- Ti2CO2 (I-4m2): BLYP lowest optical-branch frequency at the BZ center (negative for an imaginary mode) 150.6 1/cm
- Ga2AlN3 (P63mc): SevenNet-0 (machine-learned potential) bulk modulus 187 GPa
- Co2Pd3Si10 (I4/mmm), +1.6% (001) biaxial strain: DFT-PBEsol average volume per atom 14.4 Å³ per atom
- HfWCGe (R3m): DFT-PBE (remark: doubtful: it includes the strain energy of another functional's geometry) E_f -0.34 eV per atom
- hexagonal GaP: DFT-r2SCAN (remark: doubtful: it includes the strain energy of another functional's geometry) E_f -0.48 eV per atom; vs measured: GaP (F-43m): formation enthalpy -100 kJ/mol (298 K, thermochemical tables)
- ordered Ta0.5Nb0.5Ir (P4/mmm), -1.6% (001) biaxial strain: MACE-MPA-0 (machine-learned potential) average volume per atom 15.9 Å³ per atom
- GeBi2Te4, freestanding sheet: MACE-MPA-0 (machine-learned potential) (remark: without LO-TO splitting) ω_max(Γ) 166 1/cm
- Mg2Hg2SeTe3 (Cm): DFT (LDA) (remark: doubtful: the gap is so narrow that the bands may be crossed or inverted) calculated energy band gap 0.09 eV
- Ga2BAs3 (P3m1): DFT (LDA) (remark: doubtful: the gap is so narrow that the bands may be crossed or inverted) calculated lowest direct bandgap 0.092 eV
- Sr2CuWS6 (Fm-3m): DFT-PBE E_f -0.82 eV per atom
- TaNbVN3 (P3m1): SevenNet-l3i5 (machine-learned potential) lowest optical-branch frequency at the BZ center (negative for an imaginary mode) 57.83 1/cm
- wurtzite GaN (P63mc): PET-MAD-S 1.6 (machine-learned potential) E_f -0.68 eV per atom; vs measured: formation enthalpy -160 kJ/mol (298 K, thermochemical tables)
- RuNbO4 (I-4m2): DFT-PBE calculated energy band gap 0.00 eV
- Ca4AsBiO (I4mm): DFT-PBE cell parameter a 4.638 Å, lattice parameter c 16.46 Å, calculated density 4.318 g/cm3, ⟨d_NN⟩ 2.637 Å
- marcasite-type RuAs2, +1.6% (001) biaxial strain: HSE06@PBE calculated energy band gap 0.96 eV; vs measured: unstrained RuAs2 (Pnnm): band gap 0.8 eV (powder, 300 K, optical reflectance)
- RhPb (P63/mmc), in the RhSn lattice: DFT-PBE electronic DOS g(E_F) 0.340 states/eV per atom, mean magnitude of the group velocity on the Fermi surface 8.131 10⁵ m/s